Computed values

Compound; Symmetry; System; Functional; Remark; Result; measured
trigonal Ge₂Y₂Te₅; P3̄m1; -; rVV10; -; mean atomic volume 32 Å³ per atom; -
monoclinic TiHfCN; Cm; [010] axis strained uniaxially by -1.5%; DFT (PBEsol); -; "lattice parameter along the a axis 13.70 Å; b lattice parameter 3.069 Å; unit cell dimension c 6.249 Å; theoretical density 9.825 g/cc; mean distance to the closest neighbouring atom 2.159 Å; distance from titanium to the closest atom in its first coordination shell 2.118 Å"; -
rhombohedral BaMgC₂O₆; R3̄c; at p = 8 GPa; DFT (PBE); -; hole conductivity effective mass (directional harmonic mean) 2.276 m₀; -
tetragonal Sn₂HfRuO₆; P4/mmm; -; r2SCAN meta-GGA; -; magnetization M 0.2 Bohr magnetons per atom; -
Mo4N3; I4/mmm; -; WC; -; calculated band gap 0.0 eV; -
rhombohedral ordered InTe₀.₅Se₀.₅; R3m; -; r²SCAN+rVV10; -; hole conductivity effective mass (directional harmonic mean) 0.153 m₀; -
monoclinic Na₃V₆O₁₃; C2/m; -; PBE+U; -; "lattice parameter along the a axis 14.67 Å; b lattice parameter 3.856 Å; unit cell dimension c 9.411 Å; lattice parameter β (conventional cell) 102.1 degrees"; -
cubic SrZrFe₄; F4̄3m; at p = 8 GPa; DFT (PBE); -; mean atomic volume 15 Å³ per atom; -
YSc2N3; P-3m1; -; WC; -; enthalpy of formation -2.0 eV atom⁻¹; -
GeScBiTe4; I-4m2; +2% uniaxial strain along [001]; r2SCAN meta-GGA; -; average Poisson strain -0.151 %; -
InGaSb2; R-3m; -; PET-OMAD-S (machine-learned potential); -; enthalpy of formation 0.0 eV atom⁻¹; -
cerium tritelluride; -; sheet, +2% in-plane biaxial strain; HSE06 hybrid DFT; -; largest local magnetic moment (spin contribution) 0.962 Bohr magnetons; -
orthorhombic lithium metaniobate; Amm2; -; DFT (PBE); -; mean atomic volume 13 Å³ per atom; LiNbO3 (R3c): volume = 10.62 Å³/atom (300 K, diffraction)
orthorhombic BaSrSn₂S₆; Imm2; -; HSE06@PBE; -; calculated band gap 0.6 eV; -
cubic calcium titanium trioxide; Pm3̄m; keeping the PbTiO₃ lattice; MACE-MPA-0 (machine-learned potential); -; lowest optical-branch frequency at the BZ center (negative for an imaginary mode) -185.7 cm⁻¹; -
monoclinic ZrTiGe₂Si₂; P2; (001) plane strained biaxially by +0.5%; r2SCAN meta-GGA; -; "lattice parameter along the a axis 5.073 Å; b lattice parameter 8.700 Å; unit cell dimension c 5.109 Å; theoretical density 5.774 g/cc; mean distance to the closest neighbouring atom 2.641 Å; distance from zirconium to the closest atom in its first coordination shell 2.675 Å"; -
trigonal ZrTaTe₄; P3̄m1; [112̄0] axis strained uniaxially by -1.5%; rev-vdW-DF2; -; N(E) within ~0.2 eV of EF 0.566 states/eV per atom; -
orthorhombic ordered Zr₀.₅Ti₀.₅Si₂; Amm2; (001) plane strained biaxially by +0.5%; PET-MAD-S 1.6 (machine-learned potential); -; mean atomic volume 16 Å³ per atom; -
rhombohedral ordered In₀.₈Al₀.₂P; R3m; [0001] axis strained uniaxially by +1%; DFT (PBEsol); -; me* 0.07 m₀; -
monoclinic lithium beryllium silicate; Pc; +2.25% [010] uniaxial strain, lateral dimensions fixed; HSE06@PBE; -; calculated band gap 7.7 eV; -
NaMn2InTe4; I-42m; -; r2SCAN meta-GGA; -; magnetization M 0.0 Bohr magnetons per atom; -
orthorhombic Er₂MnC₄; Ibam; -; DFT (PBE); -; "lattice parameter along the a axis 7.535 Å; b lattice parameter 9.445 Å; unit cell dimension c 5.002 Å"; -
LiPbSi; P63/mmc; -; MACE-MPA-0 (machine-learned potential); -; enthalpy of formation 0.1 eV atom⁻¹; -
rhombohedral MoSTe; R3m; (0001) plane strained biaxially by +3.6%; PBE+D3(BJ); doubtful: the gap is so narrow that the bands may be crossed or inverted; calculated band gap 0.1 eV; -